DFT results

According to r2SCAN meta-GGA, Cd5ZnS5Se (#3) (-1.5% uniaxial strain along [001]) has a calculated smallest direct gap of 1.542 eV.

According to PBE+D3(BJ), TaTi3Se8 (P-3m1) (+2.4% biaxial strain in the (0001) plane) has a cell parameter a of 3.556 Å, a c of 23.42 Å, a density ρ of 6.191 g/cm³, an average nearest-neighbor distance of 2.571 Å, a shortest Ta–neighbor distance in the first coordination shell of 2.616 Å and a maximum distance from Ta to its first-shell neighbors of 2.616 Å.

According to rigid-ion Morse (force field), CaTiO3 (R3m) (remark: doubtful) has an average volume per atom of 11 Å3/atom. When CaTiO3 (Pnma) is measured, the volume is 11.17 Å³/atom (diffraction).

At the DFT (PBE) level, ordered W0.25Mo0.75N (#164) shows a c33 of 757.8 GPa and a c44 of 209.0 GPa.

According to DFT (PBEsol), Li2CdSiSe4 (#82) has a directionally averaged hole effective mass (harmonic mean) of 0.918 m₀.

According to CHGNet 0.3.0 (machine-learned potential), the vanadium ruthenium cobalt silicide V3RuCo2Si3 (#44) has an average volume per atom of 15 Å3/atom.

At the GW (G0W0@PBE) level, rock-salt magnesium monoxide (+0.8% biaxial strain in the (111) plane) shows a calculated electronic band gap of 6.7 eV. As measured, unstrained MgO (magnesia, Fm-3m) has a band gap of 7.8 eV.

At the DFT (PBEsol) level, Cd5S4Se (Imm2) (+2.4% uniaxial strain along [001]) shows a directionally averaged hole effective mass (harmonic mean) of 0.257 m₀, a ΔE vs. the undeformed cell of 1.184 meV per atom and a uniaxial stress (+ tensile, − compressive) of 0.697 GPa.